Calculated properties

Compound	Symmetry	System	Method	Remark	Result	expt.
Sc4InN5	R-3m	-	PBE0	-	calculated largest energy gap near the Fermi level 2.248 eV; calculated highest occupied to lowest unoccupied eigenvalue gap 2.248 eV	-
tetragonal La2ScPt3Si4	P-4m2, tetragonal	neutral scandium-on-platinum antisite defect (4-fold site), 30-atom simulation cell, with respect to the elemental phases	DFT (r2SCAN)	-	energy of formation 1.80 eV	-
rhombohedral LaAg2Zn	R-3m, rhombohedral	(11-20) surface, 11.4 Å thick film	optB88-vdW	-	average DOS within approximately ±0.2 eV of the Fermi level 0.802 states/eV per atom	-
hexagonal Mo2AsP	P-6m2, hexagonal	substitutional manganese on the molybdenum site, substituted fraction x = 1/18	r2SCAN+rVV10	doubtful: it includes the strain energy of another functional's geometry	energy of substitution 0.57 eV	-
anatase (TiO2)	-	(110) surface, 4.0 Å thick film	hybrid DFT (HSE06)	-	calculated band gap 3.44 eV	bulk TiO2 (anatase, I41/amd): band gap = 3.2 eV
orthorhombic ZnO	Pnma, orthorhombic	(100) surface, 8.5 Å thick film	DFT (r2SCAN)	-	ionization potential 6.03 eV	ZnO (P63mc): ionisation energy = 7.82 eV (photothreshold)
trigonal Ba3ScPb2O9	P-3m1, trigonal	-	MS0	-	average DOS within approximately ±0.4 eV of the Fermi level 0.657 states/eV per atom	-
orthorhombic CdHgTe2	Pmn21, orthorhombic	-	PBE0	-	calculated band gap 1.40 eV	-
orthorhombic Mg3S2Se	Immm, orthorhombic	(100) surface, 7.4 Å thick film	MS-PBEl	-	ionization potential 5.26 eV	-
trigonal Li2NbF6	P-31m, trigonal	-	SevenNet-0 (machine-learned potential)	-	E_f -2.92 eV/atom	-
La2Ni2FeRuAl4	P-4m2	-	DFT (r2SCAN)	-	average DOS within approximately ±0.4 eV of the Fermi level 0.725 states/eV per atom; spin polarisation in the vicinity of the Fermi level -17.66 %; maximum site-projected spin moment 2.432 Bohr magnetons	-
Nb9Mo7	Pm-3m	Zr substituting for Nb (next to 8 Nb), 1 in 18	DFT (r2SCAN)	-	average DOS within approximately ±0.4 eV of the Fermi level 0.800 states/eV per atom	-
monoclinic CaMg2Hg3O6	C2/m, monoclinic	-	hybrid DFT (HSE06)	doubtful	electron effective mass 0.52 mₑ	-
tetragonal Sr4Ag4Te3SBr4	I4mm, tetragonal	-	DFT (r2SCAN)	-	atomic volume 27.8 Å3/atom	-
rhombohedral LaYBi2	R-3m, rhombohedral	substitutional silicon on the bismuth site, substituted fraction x = 1/14	DFT (PBEsol)	-	energy of substitution 1.19 eV	-
monoclinic MgHgZnTe3	Cm, monoclinic	(010) surface, 8.9 Å thick film	hybrid DFT (HSE06)	-	average nearest-neighbor distance 2.675 Å; film thickness measured between the outermost atomic centers 7.304 Å; shortest interatomic distance 2.597 Å	-
TaCoAl5	P4/mmm	-	WC	-	average DOS within approximately ±0.4 eV of the Fermi level 0.479 states/eV per atom	-
Au5In	P4/mmm	Hg substituting for In, 1 in 4	PET-OMat-S (machine-learned potential)	-	energy of substitution 0.73 eV	-
IrGe4	P3121	Fe substituting for Ir, 1 in 6	DFT (PBEsol)	-	average DOS within approximately ±0.4 eV of the Fermi level 0.280 states/eV per atom	-
SrAu8Ag3	Cm	-	hybrid DFT (HSE06)	-	E_f -0.20 eV/atom	-
rhombohedral Mg2RhBiO6	R3, rhombohedral	neutral missing bismuth atom, 40 atoms/cell	DFT (r2SCAN)	-	average outward breathing displacement of the defect's nearest neighbours 0.116 Å; maximum change in position of a host atom 0.297 Å	-
monoclinic LiP	P21/c, monoclinic	-	hybrid DFT (HSE06)	-	calculated minimum direct energy gap 1.793 eV	-
tetragonal Mg2Ir5CuB2	P4/mbm, tetragonal	substitutional zinc on the iridium site (4-fold site), substituted fraction x = 1/20	DFT (PBEsol)	doubtful	energy of substitution 0.84 eV	-
orthorhombic YTaIr2Sb2	Pmn21, orthorhombic	-	DFT (LDA)	-	electron effective mass 0.71 mₑ	-
monoclinic FeF2	C2/m, monoclinic	-	HSE03	not the ground state; doubtful	calculated band gap 2.43 eV	-
trigonal Hf2S	P-3m1, trigonal	(11-20) surface, 10.3 Å thick film	DFT (PBEsol)	-	vacuum work function 3.44 eV	-
monoclinic Ti4RuNi3Si4	Pm, monoclinic	-	r2SCAN+SOC	-	average DOS within approximately ±0.4 eV of the Fermi level 0.645 states/eV per atom	-
orthorhombic La3Bi2Te	Immm, orthorhombic	(100) surface, 9.2 Å thick film	DFT (LDA)	-	vacuum work function 3.54 eV	-
tetragonal Ti2MnIr2CuGa2	P-4m2, tetragonal	neutral iridium-on-copper antisite defect, 32 atoms/cell	rev-vdW-DF2	-	average DOS within approximately ±0.4 eV of the Fermi level 0.381 states/eV per atom	-
Mg2PbMnO6	R3	Ta substituting for Pb, 1 in 4	DFT (r2SCAN)	-	a-axis lattice constant 5.168 Å; c-axis lattice parameter 13.87 Å; mean distance between the dopant and its 6 nearest neighbours 2.008 Å; relative change in volume per atom -0.518 %	-
Ti2GaC MAX phase	-	(10-10) surface, 10.5 Å thick film	DFT (LDA)	doubtful: it includes the strain energy of another functional's geometry	surface energy per unit area 2.98 J/m2	-
tetragonal ThCuPO	P4/nmm, tetragonal	-	DFT (r2SCAN)	-	calculated band gap 0.00 eV	-